Nb₂CSb MAX phase was studied in rev-vdW-DF2, where its density of states within about 0.2 eV of the Fermi level equals 0.568 states/eV per atom.
Ga₄Si₃GeO₁₄ [R3̄m] was studied in DFT-HSE06, where its onset of strong absorption (10 per μm) equals 5.771 eV, its reflectance at 589 nm equals 9.349 %, its refractive index at 589 nm equals 1.881, its extinction coefficient at 589 nm equals 0.000, its refractive index at 193 nm equals 2.164 and its extinction coefficient at 193 nm equals 0.242.
Within DFT-HSE06, CoIr₅Ta₂ [Amm2] is found to have a density of states within about 0.2 eV of the Fermi level of 0.265 states/eV per atom.
Within MACE-MPA-0+D3(BJ) (machine-learned potential), NpCs₂Br₆ [Fm3̄m] is found to have an energy of formation of -1.82 eV/atom. In experiments on NpCs2Br6 (Fm-3m), the formation enthalpy is -1682 kJ/mol (298.15 K, selected value of the NEA critical review).
Within DFT-HSE06, Pb₅SnSe₅Te [P3m1] is found to have a theoretical band gap of 0.69 eV.
Within SevenNet-0 (machine-learned potential), GaNi₄Y₄ [C2/m] is found to have a lowest optical phonon at the zone centre (negative if imaginary) of 67.66 cm⁻¹.
Within DFT-PBEsol, In3GaAs2Sb2 [Fmm2] (+0.75% biaxial strain in the (001) plane) is found to have an energy relative to the unstrained cell of 0.576 meV/atom and a mean in-plane stress, positive in tension of 0.531 GPa.
Within EAM (force field), Al₇Ag [Fm3̄m] is found to have a longitudinal speed of sound in a polycrystal of 5.782 km/s, a transverse speed of sound in a polycrystal of 2.684 km/s and an elastic Debye temperature of 352.4 K.
Within DFT-HSE06, BiIn₂Au [R3m] is found to have a theoretical band gap of 0.00 eV.
Within DFT-HSE06, InAl4P2As3 [I-4m2] is found to have a lowest optical phonon at the zone centre (negative if imaginary) of 58.96 cm⁻¹.
Within HSE06+D3(BJ), silver tricyanomethanide [Ima2] (+1.6% equibiaxial strain in (010), other strain components zero) is found to have a theoretical band gap of 4.78 eV.
Within HSEsol, AgMn₂Hf₃ [P4/mmm] (pressure: 15 GPa) is found to have a volume of 15.4 Å³/atom.
AlTiO₃ [Pnma] was studied in DFT-PBEsol, where its density of states within about 0.4 eV of the Fermi level equals 0.431 states/eV per atom, its spin polarisation near the Fermi level equals 97.04 % and its largest spin moment on one atom equals 0.906 μB.
Within DFT-PBEsol, BaLi4Sb2 [R-3m] is found to have a theoretical smallest direct gap of 1.108 eV.
Within DFT-PBEsol, Hg2SiTe4 [Aem2] is found to have a density of 7.091 g/cm³, a mean distance to the nearest neighbour of 2.645 Å, a lattice constant a of 8.536 Å, a lattice constant b of 8.514 Å and a lattice constant c of 12.11 Å.
Sn₄Ca₂Sr [Immm] was studied in DFT-PBEsol, where its volume equals 30.5 Å³/atom.